Computed values

shandite-type Ni3Pb2Se2 [R-3m], -0.75% biaxial strain in the (10-10) plane
functional: DFT-PBEsol
c: 14.12 Å
theoretical density: 9.804 g/cc
mean distance to the closest neighbouring atom: 2.430 Å
minimum distance from Ni to its nearest neighbors: 2.280 Å
longest Ni–neighbour distance in the first coordination sphere: 2.281 Å
strain perpendicular to the (10-10) plane: 0.888 %
experiment: unstrained Ni3Pb2Se2 (R-3m): a = 5.617, c = 14.286 Å (diffraction)

monoclinic AlInAsSb [Pm], +2.25% uniaxial strain along [100], other dimensions held
functional: PBE+D3
theoretical band gap: 0.0 eV

SnSiO4 [Cmmm]
functional: MS2
theoretical minimum direct energy gap: 2.232 eV

monoclinic ruthenium arsenide RuAs4 [P21/c]
functional: PET-MAD-S 1.6 (machine-learned potential)
remark: without LO-TO splitting
highest phonon wavenumber at q = 0 (without LO–TO splitting): 278 1/cm

monoclinic intermetallic RuCo4Ni2 [Cm], -0.8% biaxial strain in the (010) plane
functional: PET-OMat-S (machine-learned potential)
E_strain: 1.662 meV/atom
⟨σ_∥⟩ (tension positive): -2.931 GPa

ZrHf2S2Se4, free-standing 2D crystal, +1.5% uniaxial strain in its plane, at right angles to a shortest lattice vector
functional: DFT-r2SCAN
remark: doubtful
CBM depth below vacuum: 5.0 eV

rhombohedral AlGa6N3As4 [R3m], +2% biaxial strain in the (0001) plane, other dimensions held
functional: DFT-PBEsol
mean distance to the closest neighbouring atom: 2.175 Å
minimum distance from N to its nearest neighbors: 1.929 Å
longest N–neighbour distance in the first coordination sphere: 2.222 Å

CuO, sheet
functional: DFT (LDA)
vacuum work function: 5.6 eV